First-principles data

Tl2GaGe2Si2BO12 [C2/c] was studied in HSE06, where its calculated E_gap equals 5.57 eV. wolframite-type InNbO₄ was studied in r2SCANh, where its calculated E_gap equals 4.67 eV. Within r²SCAN, Cu₄ZnSn [F-43m] is found to have an atomic volume of 13.8 Å³/atom. Within r²SCAN, Zr₂Nb₆In [I4/mmm] is found to have a magnetization M of 0.00 μB/atom. LaPaO₄ [I4₁/amd] was studied in r²SCAN, where its calculated minimum direct energy gap equals 3.32 eV. Within HSE06, B-Ta2O5 [C2/c] is found to have a calculated E_gap of 4.73 eV. In experiments on Ta2O5 (phase not stated), the band gap is 4.0 eV. Within r²SCAN, the Ru₄AlGe₃ (001) surface [P4/mmm] is found to have a work function Φ of 4.60 eV. ordered Mg₀.₅Cd₀.₅Sb₂ [F222] was studied in HSE06, where its calculated E_gap equals 1.05 eV. AgBiP₂Se₆ [P312] was studied in G0W0 with spin-orbit coupling, where its calculated E_gap equals 1.81 eV. In the lab, AgBiP2Se6 (R-3) shows a band gap of 1.4 eV (powder, 295 K, diffuse reflectance). K₂ThCl₆ [P-62m] was studied in PBEsol, where its calculated density equals 3.73 g/cm^3. MgCo₂O₄ [Cmcm] was studied in HSE06, where its calculated minimum direct energy gap equals 3.15 eV. Within linear response in r2SCAN, LiNiPdSb [P4/nmm] is found to have a λep (r2SCAN) of 0.57.